Formula	Symmetry	System	Theory	Remark	Result	experiment
Ni<sub>2</sub>ZnO<sub>4</sub>	Imma	-2.25% uniaxial strain along [100], other dimensions held	GGA-PBEsol	-	DOS near E<sub>F</sub> (about ±0.4 eV) 0.557 states/eV per atom; spin polarization around the Fermi energy 15.90 %; largest local spin magnetic moment μ<sub>spin</sub> 0.974 Bohr magnetons; E<sub>strain</sub> 4.790 meV/atom; σ (uniaxial, tension positive) -6.681 GPa	-
Mg<sub>2</sub>STe	P3m1	-	GGA-PBEsol	-	VRH shear modulus G 13.75 GPa; VRH Young's modulus 37.34 GPa; stiffness matrix element C11 64.92 GPa; stiffness matrix element C12 36.16 GPa; stiffness matrix element C13 31.76 GPa	-
CaY<sub>2</sub>Se<sub>4</sub>	Fd-3m	-	r2SCAN meta-GGA	without LO-TO splitting	highest optical phonon frequency at Γ 223 cm^-1	-
NbVSr<sub>2</sub>O<sub>6</sub>	P4/mmm	-0.75% biaxial strain in the (001) plane	GGA-PBE	-	mean atomic volume 12.5 A^3/atom	-
In<sub>8</sub>AuCuMn<sub>2</sub>	P422	+2% uniaxial strain along [110]	GGA-PBEsol	-	magnetic moment per atom 0.02 Bohr magnetons per atom	-
MoNbN<sub>2</sub>	P-6	-1.5% uniaxial strain along [11-20]	GGA-PBEsol	-	cell length c 5.750 Å; D<sub>calc</sub> 8.301 g/cm³; average nearest-neighbour interatomic distance 2.035 Å; min. Nb–1NN distance 2.004 Å; largest Nb–ligand distance in the first coordination shell 2.152 Å; avg. transverse strain ε<sub>T</sub> 0.555 %	-
Ga<sub>2</sub>InLuO<sub>6</sub>	R3	+1.6% biaxial strain in the (0001) plane	GGA-PBEsol	-	E<sub>strain</sub> 6.238 meV/atom; average in-plane stress (tensile positive) 5.688 GPa	-
InGa2P3	Imm2	-	GGA-PBEsol	-	computed electronic band gap 1.21 eV	-
SrTiO3	P4mm	-	revPBE	-	wavenumber of the lowest-lying optical phonon at the Brillouin zone centre (negative if imaginary) -71.05 cm^-1	-
In3AlP4	P3m1	-	GGA-PBE	-	computed electronic band gap 0.93 eV	In3AlP4 (alloy, P63mc): band gap = 2.05 eV (nanostructure, 300 K, cathodoluminescence)
GaAuOSe	Pmm2	at 2 GPa	PBE+D4	-	computed electronic band gap 0.00 eV	-
Tl<sub>6</sub>Sb<sub>5</sub>Bi	P-4m2	-	r2SCAN meta-GGA	doubtful	DOS near E<sub>F</sub> (about ±0.4 eV) 0.153 states/eV per atom	-
Li<sub>6</sub>SbBi	R-3m	+0.5% biaxial strain in the (0001) plane	GGA-PBE	-	harmonic average of the effective mass of holes over crystal directions 0.208 m0; E<sub>strain</sub> 0.263 meV/atom; average in-plane stress (tensile positive) 0.448 GPa	-
Zr<sub>8</sub>CaBa<sub>7</sub>O<sub>24</sub>	Pm-3m	-	rigid-ion Morse (force field)	-	mean atomic volume 14.7 A^3/atom	-
YAg<sub>2</sub>	Fd-3m	-	DFT-LDA	-	formation energy from the elements -0.22 eV per atom	YAg2 (I4/mmm): formation enthalpy = -79.8 kJ/mol (high-temperature direct synthesis calorimetry)
NiFe<sub>7</sub>	P-6m2	-	MACE-MPA-0 (machine-learned potential)	-	mean atomic volume 11.1 A^3/atom	-